Calculated properties

formula  space group  case  functional  calculated E_gap [eV]  experimental value
AlGaAs₂  Pmc2₁, No. 26  -  B3PW91  2.17  -
Ni₃Co₃Ru₂  P4̄m2, No. 115  -  PBEsol  0.00  -
TiNbSe₃Te  P3m1, No. 156  (0001) in-plane biaxial strain of +1.5%  LDA  0.00  -
Bi₃SbSeTe₅  Cm, No. 8  -  HSE06@PBE  0.43  -
SnHfS₃Se  P3m1, No. 156  +2.4% uniaxial strain parallel to [11̄00]  HSE06  1.20  -
FeCoNi2B4  Pmm2  +4.5% shear strain between [100] and [010]  PBEsol  0.00  -
SnCdGe₂O₇  C2, No. 5  (001) in-plane biaxial strain of -1.6%  HSE06@PBE  3.69  -
Co4N  Pm-3m  on the lattice of Mn4N  WC  0.00  -
MoZrN₂  R3̄m, No. 166  under +5.4% shear between [112̄0] and [0001]  PBE  0.00  -
zinc-blende SiSn  -  -  PBEsol  0.46  -
GaIn₇P₄As₄  Pmm2, No. 25  (001) in-plane biaxial strain of +1.6%  PBE+D3  0.00  -
Sn4S3Se  -  sheet  HSE06  1.42  -
NbCu₂KSe₄  Ama2, No. 40  -2.4% equibiaxial strain in (001), other strain components zero  r2SCAN  1.61  -
GaAl3O6  Pm  +2.4% biaxial strain in the (001) plane, other dimensions held  LDA  2.82  GaAl3O6 (alloy, R-3c): band gap 7.88 eV (film, XPS energy-loss onset)
TiTaCN  P3m1, No. 156  in the TaMoCN lattice  optB86b-vdW  0.00  -
chalcopyrite InLiSe₂  -  -  SCAN  2.05  InLiSe2 (Pna21): band gap 2.86 eV